Simulation summary

AlPO4 (space group P63) / DFT-r2SCAN / V/N 19.2 Å³ per atom [measured: AlPO4 (P3121): volume 12.89 Å³/atom (diffraction)]
FeClF2 (space group No. 9) / a study of an altermagnet's splitting in HSE06 (with r2SCAN+U's k-mesh correction) / mean AM spin splitting at the HSE06 level 0.026 eV
12R-Ba4ZrRu3O12 / DFT-r2SCAN / calculated min. direct gap 0.34 eV
tripotassium phosphide (K3P) (space group No. 194) / LAK / enthalpy of formation -0.35 eV/atom
ZrNi4C2 (space group No. 136) / DFT-r2SCAN / V/N 9.9 Å³ per atom
Fe4NiP (space group No. 164) / DFT-r2SCAN / enthalpy of formation -0.12 eV/atom
VNi3Sb4 (space group No. 194) / DFT-r2SCAN / largest atom-resolved magnetic moment 1.87 μ_B / magnetization 0.00 T / absolute value of the spin polarization at EF 0.0 % / min(E_non-FM) − EFM -158 meV per magnetic atom
RbPb2O4 (space group P2/m) / DFT-r2SCAN / V/N 19.9 Å³ per atom
KAg3S2 (space group No. 227) / r2SCAN+rVV10 / enthalpy of formation -0.47 eV/atom
OsV2O6 (space group No. 136) / r2SCAN+U / V/N 10.3 Å³ per atom
NaBa2ThAs3 (space group Cc) / r2SCAN+rVV10 / calculated density 5.98 g/cc / cohesive energy per atom 4.27 eV/atom
spinel Co2FeS4, treated as non-magnetic / DFT-PBE / V/N 14.3 Å³ per atom
BaSnS2 (space group No. 15) / DFT-HSE06 / calculated min. direct gap 1.78 eV [measured: BaSnS2 (monoclinic, P21/c): band gap 2.4 eV]
SbAsF8 (space group P1) / rev-vdW-DF2 / enthalpy of formation -2.22 eV/atom
YRhIn (space group Pnma) / DFT-PBE / calculated density 7.89 g/cc / energy above the convex hull of competing phases -51 meV atom⁻¹ / cohesive energy per atom 4.82 eV/atom / Fermi-level density of states 0.57 per eV per atom
Mg2Mn2CrO8 (space group No. 8) / r2SCAN+U / enthalpy of formation -2.24 eV/atom
Cs2MnO3 (space group No. 12) / r2SCAN+U / calculated density 4.59 g/cc
EuTcB4 (space group Cmmm) / DFT-r2SCAN / bulk modulus K 200 GPa
Cs2TiS4 (space group C2/c) / r2SCAN+rVV10 / net magnetization 0.00 μ_B/atom
Sm2Rh2Sn (space group P4/mbm) / DFT-r2SCAN / V/N 21.8 Å³ per atom
LuSc(BO3)2 (space group No. 167) / DFT-PBE / V/N 10.9 Å³ per atom
LiMn2P2 (space group No. 139) / DFT-PBEsol / enthalpy of formation -0.59 eV/atom
KCuBr3 (space group No. 14) / r2SCAN+rVV10 / largest atom-resolved magnetic moment 0.49 μ_B / magnetization 0.00 T / min(E_non-FM) − EFM -11 meV per magnetic atom
calcium metatantalate (CaTa2O6) (space group No. 26), compare: structure / LDA against the same structure / total energy in the local density approximation minus that of the lower structure in the attempt's report 25 meV atom⁻¹